TaMo2S3Se3 in Cm, #8 was studied in rev-vdW-DF2, where its unit-cell parameter a equals 12.61 Å, its unit cell dimension b equals 3.300 Å, its c-axis length equals 9.786 Å, its crystal density equals 6.671 g/cm³, its average nearest-neighbor distance ⟨dNN⟩ equals 2.471 Å and its conventional-cell β equals 120.3 degrees. Measurements on unstrained Bi3O4Cl (C2/c) find a band gap of 3.16 eV (powder, optical absorption edge). Within DD-RSH-CAM, Bi3O4Cl in P4/mmm, #123 (lattice parameters set to Bi3O4Br values) is found to have a calculated VBM–CBM gap of 2.63 eV. Within GLLB-SC, SnCl2F in I4/mmm, #139 (P = 4 GPa) (remark: doubtful) is found to have a hole effective mass mh* harmonically averaged over directions of 0.484 mₑ. Within DFT (PBEsol), SrAgAl in P-62m, #189 is found to have a bulk elastic modulus of 48 GPa. Within MACE-MPA-0 (machine-learned potential), Ru2Ni in Cmcm, #63 is found to have a lowest optical-branch frequency at the BZ center (negative for an imaginary mode) of 123.8 cm-1. Cu3In2Bi in Amm2, #38 was studied in SevenNet-0 (machine-learned potential), where its V/N equals 20.3 Å^3/atom. Pd2Se3 in Cmcm, #63 was studied in HSE06 hybrid DFT (remark: doubtful: it includes the strain energy of another functional's geometry), where its formation energy per atom equals -0.45 eV/atom. When unstrained BP (adamantine, F-43m) is measured, the band gap is 2.0 eV (300 K). BP in P6_3/mmc, #194 (+1.5% (0001) biaxial strain) was studied in B1WC, where its calculated VBM–CBM gap equals 1.38 eV. BaTa7O9 in P4/mmm was studied in r2SCAN meta-GGA, where its DOS near EF (about ±0.4 eV) equals 0.189 states/eV per atom. Ca2LaNbO6 in P21/c (+0.5% uniaxial strain along [001]) was studied in PET-MAD-S 1.6 (machine-learned potential), where its strain energy equals 0.128 meV/atom and its uniaxial normal stress (compression negative) equals 0.597 GPa. Within GW (G0W0 from PBE), Ba2LaTaO6 in R-3, #148 (uniaxial [1-100] strain of -0.75%) is found to have a calculated minimum direct band gap of 5.096 eV. SbN9 in R-3, #148 was studied in HSE06+D3, where its calculated minimum direct band gap equals 3.934 eV and its median optical transition energy E_med equals 7.105 eV. NbCoSe2 in P-4m2, #115 (under biaxial strain of +3.6% in the (001) plane, other dimensions fixed) was studied in r2SCAN+rVV10, where its average of the two in-plane principal stresses (tension taken as positive) equals 4.529 GPa. Ca4CdPb2 in R-3m, #166 was studied in DFT (PBEsol), where its crystal density equals 5.232 g/cm³, its average nearest-neighbor distance ⟨dNN⟩ equals 3.261 Å, its unit-cell parameter a equals 5.369 Å, its c-axis length equals 26.21 Å and its average distance from the Cd site to its 8 nearest neighbors equals 3.288 Å. MoGa in Pm-3m, #221 was studied in r2SCAN meta-GGA, where its DOS near EF (about ±0.2 eV) equals 0.901 states/eV per atom, its average electron speed at the Fermi level equals 5.502 10⁵ m/s and its E − E(I41/amd) equals 69.56 meV/atom. Cs2NaIrCl6 in Fm-3m, #225 was studied in SevenNet-l3i5 (machine-learned potential), where its isotropic aggregate VP equals 2.886 km s⁻¹, its transverse sound velocity vt of the polycrystalline aggregate equals 1.565 km s⁻¹ and its Debye temperature from elastic wave velocities equals 169.6 K.